| formula | symmetry | system | method | remark | highest zone-center phonon frequency [cm-1] | measured |
|---|---|---|---|---|---|---|
| Mg3Ge2ZnO6 | Pm, monoclinic | - | rVV10 | without LO-TO splitting | 595 | - |
| Hf2ZrSnSe8 | P3m1 | +2.4% shear strain between [11-20] and [0001] | rVV10 | without LO-TO splitting | 245 | - |
| HfMoNiSi2 | I-4m2, tetragonal | - | HSE12 | without LO-TO splitting | 530 | - |
| CaPbC4N4S4 | C2, monoclinic | - | r2SCAN meta-GGA | without LO-TO splitting | 2085 | - |
| LaSbO4 | Cmmm, orthorhombic | - | DFT-LDA | without LO-TO splitting | 729 | - |
| Ga2Al3As5 | Cm, monoclinic | - | DFT (PBEsol) | without LO-TO splitting | 363 | - |
| In2Te | R-3m, rhombohedral | 6 GPa | DFT (PBEsol) | without LO-TO splitting | 156 | - |
| SnSTe | P63mc | - | rVV10 | without LO-TO splitting | 248 | - |
| CdGa2S4 | P-42m | - | DFT (PBEsol) | without LO-TO splitting | 344 | CdGa2S4 (I-4): highest zone-centre phonon 367 cm⁻¹ (infrared reflectivity) |
| Ba4AgAs | P2/m | - | rVV10 | without LO-TO splitting | 126 | - |
| Mg3Ti2 | R-3m, rhombohedral | keeping the Mg3Hf2 lattice | SevenNet-l3i5 (machine-learned potential) | without LO-TO splitting | 234 | - |
| YAuC2 | Amm2, orthorhombic | - | MACE-MPA-0 (machine-learned potential) | without LO-TO splitting | 1150 | - |